DFT results

With BSE on r²SCAN, we obtain for trigonal barium metaantimonate (BaSb2O6) (P-31m) an O K-edge linear dichroism of 2.24 Mb and an E_CBM − E_peak for the first O K-edge XANES peak (BSE) of 0.8 eV.
Calculations on tetragonal Fe3Ni4H (iron nickel hydride) (I4mm) with phonons alone in PBEsol, with the spins held in order, at 300 K yield a phonon contribution to the electrical resistivity at 300 K of 4.26 micro-ohm cm and a mean free path of conduction electrons at 300 K limited by lattice vibrations alone of 37.73 nm.
With r²SCAN, we obtain for orthorhombic La4N3H (Cmmm) a magnetization M of 0.00 μ_B/atom.
Calculations on monoclinic Cu2SiTe3 (Cc) with HSEsol yield a formation energy from the elements of -0.18 eV atom⁻¹.
Calculations on orthorhombic Ba2Sc2O5 (barium scandium oxide) (Pbam) with HSE06 yield a formation energy from the elements of -3.25 eV atom⁻¹.
With r²SCAN, we obtain for monoclinic LiZn2F5 (lithium zinc fluoride) (C2/c) (temperature: 300) a phonon thermal conductivity along the c axis at 300 K from r2SCAN Boltzmann transport calculations of 1.92 W/(m K).
Calculations on normal spinel magnesium thioindate with r²SCAN yield an ε_elec from r2SCAN of 5.60.
Calculations on tetragonal CuGa3As2Te2 (P-4m2) with r²SCAN+rVV10, harmonic yield an RMS displacement of Te along one axis at 298 K (r2SCAN+rVV10) of 0.0955 Å.
Calculations on ZnIn2SnP4 (I-4) with DD-RSH-CAM with spin-orbit coupling yield a theoretical bandgap difference (lowest direct − fundamental, DD-RSH-CAM) of 0.00 eV.
Calculations on the (20-1) surface of Pd13Te2 (C2/m) with r²SCAN yield a surface energy σ of 1.19 J m⁻².
Calculations on cubic terbium monosulfide (TbS) (Pm-3m) with PBEsol (remark: 4f moments left out) yield a magnetization M of 0.00 μ_B/atom.
With HSE06, we obtain for Y2HgO4 (P-3m1) (temperature: 300) a lattice thermal cond. κ_latt ∥ c (T = 300 K, HSE06, Boltzmann eq.) of 6.00 W/(m K).
Calculations on Ba3Ga3TaSi2O14 (P321) with HSE06 yield an average volume per atom of 14.3 Å³/atom. In the lab, it shows a volume of 14.17 Å³/atom (298 K, diffraction).
With HSE06, we obtain for tetragonal K2Zn6O7 (potassium zinc oxide) (P42/mnm) a theoretical VBM–CBM gap of 2.54 eV.
With r²SCAN, we obtain for cubic RuSb12O20 (I23) a vertical energy gap from the conduction band edge to the next band up of 0.23 eV, a minimum splitting between the top two valence bands near the VBM of 0.00 eV, a mh* along the lightest direction of 6.39 m_0, a mh* along the heaviest direction of 6.39 m_0, a depth of the highest opposite-spin valence state below the valence band maximum of 0.00 eV and a VB1–VB2 splitting at the VBM of 0.11 eV.
Calculations on orthorhombic Ti3SiN (Cmcm) with r²SCAN yield an average volume per atom of 13.0 Å³/atom.